Simulation summary

| Crystal | Space group | experiment | Method | Result |
|---|---|---|---|---|
| RbPb<sub>2</sub>Br<sub>5</sub> | I4/mcm, No. 140 | volume = 32.05 Å³/atom (diffraction) | r2SCAN+D3 | volume per atom 32.1 Å3/atom |
| α-As<sub>2</sub>Te<sub>3</sub> | C2/m, No. 12 | a = 14.337, b = 4.015, c = 9.887 Å (powder diffraction, on the paper's own axes) | LDA | unit-cell parameter a 13.946 Å; b lattice parameter 4.006 Å; lattice parameter c 9.667 Å; unit cell parameter beta 96.41 deg |
| cubic SrTiO<sub>3</sub> | - | - | r2SCAN+D4 | top Γ-point phonon frequency ν<sub>max</sub> with the long-range dipole-dipole (LO-TO) correction 779 cm-1 |
| cubic TaC | - | a = 4.455 Å (rock-salt (B1), most probable value of several determinations) | r2SCANh | unit-cell parameter a 4.454 Å |
| CuCrO2 | R-3m | - | r²SCAN | E<sub>coh</sub> 5.03 eV per atom |
| type-I clathrate Ba<sub>4</sub>Au<sub>3</sub>Ge<sub>20</sub> | - | Debye temperature = 251 K (type-I clathrate, diffraction, powder XRD ADPs) | r2SCAN+D3 | longitudinal sound speed 4.01 km s⁻¹; v<sub>T</sub> 2.14 km s⁻¹; Debye temperature T<sub>D</sub> 249 K |
| antifluorite K2Se | Fm-3m | a = 7.69 Å (cF12) | PBEsol | unit-cell parameter a 7.611 Å |
| Ba<sub>2</sub>ZnSi<sub>2</sub>O<sub>7</sub> | C2/c, No. 15 | - | PBE | calculated band-gap energy 4.06 eV |